Computed values

ZnMoO4 (zinc molybdenum oxide) (Cmcm, #63) by PET-OMat-S (machine-learned potential) -> V/N 14 Å³ per atom [measured: ZnMoO4 (P-1): volume 14.27 Å³/atom (diffraction)]
Nb2Se (P4/nmm, #129), -2% biaxial strain in the (001) plane by GFN1-xTB (tight binding) (remark: doubtful: it relaxed to a cell whose proportions differ from the given one's by over 8%) -> D(E) averaged from about 0.2 eV below to about 0.2 eV above EF 1.173 states/eV per atom, strain energy per atom 5.885 meV per atom, average in-plane normal stress (+ tensile, − compressive) -2.878 GPa